Within DFT-PBEsol, C$_{2}$SiTa (No. 115) is found to have a bulk modulus B of 205 GPa.
rock-salt AgCl (No. 225) was studied in DFT-PBEsol, where its bulk modulus B equals 57 GPa. In the lab, AgCl (Fm-3m) shows a bulk modulus of 44 GPa.
Within DFT-PBEsol, hexagonal SZn is found to have a bulk modulus B of 79 GPa. In experiments on SZn (P63mc), the bulk modulus is 76 GPa (single crystal).
Within PET-OMAD-S (machine-learned potential), GaHSiSr (No. 156) is found to have a bulk modulus B of 52 GPa.